DFT results

Calculations on KBrF4 in I4/mcm with r²SCAN yield a volume of 17 Å^3/atom. Experimentally, KBrF4 (I4/mcm) has a volume of 17.63 Å³/atom (diffraction).

With PET-MAD-S 1.6 (machine-learned potential), we obtain for LiRuIn2 in Fm-3m a Voigt–Reuss–Hill shear modulus of 38.49 GPa, an isotropic Young's modulus in the Voigt–Reuss–Hill (VRH) scheme of 102.6 GPa, an elastic stiffness coefficient c11 of 124.9 GPa, an elastic stiffness coefficient c12 of 91.42 GPa, an elastic stiffness coefficient c44 of 66.51 GPa and a Poisson's ratio from the Hill-averaged bulk and shear moduli of 0.333.

With rev-vdW-DF2, we obtain for NbWS4 in Cm (-1.5% uniaxial strain along [010]) a volume of 18 Å^3/atom.

With PET-OMat-S (machine-learned potential), we obtain for Re2AuGa in P4/mmm an elastic stiffness coefficient c44 of 155.1 GPa and a Poisson's ratio from the Hill-averaged bulk and shear moduli of 0.336.

Calculations on NbWMo2 in Pm (-1% (001) biaxial strain) with GGA-PBEsol yield a DOS within ~0.2 eV of EF of 0.429 states/eV per atom, an E(ε) − E(0) of 4.206 meV/atom and a half-trace of the in-plane stress tensor (compression negative) of -4.143 GPa.

Calculations on HfVSi4 in Amm2 (+4.5% [100]/[010] shear strain) with GGA-PBE yield a DOS within ~0.2 eV of EF of 0.585 states/eV per atom, an E(ε) − E(0) of 9.245 meV/atom and a shear stress τ of 4.538 GPa.

Calculations on In2AlP2As in Imm2 with GGA-PBE yield a CBM effective mass of 0.07 m_e.

Calculations on SnGeCO in R3m with GGA-PBE yield a calculated smallest valence-to-conduction band gap at the same k-point of 1.607 eV.

With LDA, we obtain for SiGeO4 in Cmmm a mass per unit volume of 5.401 g/cm³, an average nearest-neighbor distance ⟨dNN⟩ of 1.797 Å, an a-axis lattice constant of 6.014 Å, a b lattice parameter of 6.075 Å, a c lattice constant of 2.773 Å and an average of the 6 shortest interatomic distances from the Si site of 1.788 Å.

Calculations on TiSiO4 in Cmmm with PW91+U (remark: without LO-TO splitting) yield an ω_max(Γ) of 830 cm⁻¹.

Calculations on PbCdTe2 in R-3m (+1% biaxial strain in the (0001) plane) with GGA-PBEsol (remark: doubtful) yield a DOS within ~0.2 eV of EF of 0.100 states/eV per atom.

Calculations on La2NiIn5Ga5 in I-4m2 with WC (remark: doubtful: it includes the strain energy of another functional's geometry) yield a ΔHf of -0.3 eV per atom.

Calculations on Ga5PAs4 in R3m (+1% biaxial strain in the (0001) plane) with r2SCAN+D3(BJ) yield a CBM effective mass of 0.04 m_e.

With AM05, we obtain for L12 ScGa3 in Pm-3m a DOS within ~0.2 eV of EF of 0.432 states/eV per atom, a Voigt–Reuss–Hill shear modulus of 46.95 GPa, an isotropic Young's modulus in the Voigt–Reuss–Hill (VRH) scheme of 118.6 GPa, an elastic stiffness coefficient c11 of 149.9 GPa, an elastic stiffness coefficient c12 of 50.06 GPa and an elastic stiffness coefficient c44 of 45.06 GPa.

With PBE+D3(BJ), we obtain for SnO in Cmc2_1 an a-axis lattice constant of 4.585 Å, a b lattice parameter of 5.146 Å, a c lattice constant of 11.87 Å, a mass per unit volume of 6.388 g/cm³, an average nearest-neighbor distance ⟨dNN⟩ of 2.168 Å and a shortest O nearest-neighbour distance of 2.167 Å. When it is measured, a = 5, b = 5.72, c = 11.12 Å (diffraction, on the paper's own axes). When SnO (P4/nmm) is measured, the density is 6.45 g/cm³ (given as specific gravity).

With PBE+D3(BJ), we obtain for WMo3S8 in Cm (+1% uniaxial strain along [001]) an a-axis lattice constant of 24.05 Å, a b lattice parameter of 3.148 Å, a c lattice constant of 5.519 Å, a mass per unit volume of 5.805 g/cm³, an average nearest-neighbor distance ⟨dNN⟩ of 2.402 Å and a shortest S nearest-neighbour distance of 2.399 Å.